{"formula": "Si₂GeSn", "sg": "P3m1, No. 156", "case": "Bi on the Sn site, 1/9 substitution", "xc": "rSCAN", "density of states within about 0.4 eV of the Fermi energy [states/eV per atom]": 0.127}
{"formula": "AuCu3-type YSn₃(111)", "case": "13.4 Å thick", "xc": "PW91", "electron work function [eV]": 3.90}
{"formula": "6H-ZnS", "sg": "P63mc", "xc": "CHGNet 0.3.0 (machine-learned potential)", "average volume per atom [Å³ per atom]": 20.2, "experiment": "ZnS (4-layer polytype, P63mc): volume 19.81 Å³/atom (diffraction)"}
{"formula": "B1 calcium monoselenide(001)", "case": "11.8 Å thick", "xc": "GGA-PBE", "calculated smallest valence-to-conduction band gap at the same k-point [eV]": 2.221, "experiment": "bulk CaSe (Fm-3m): smallest direct gap 4.9 eV"}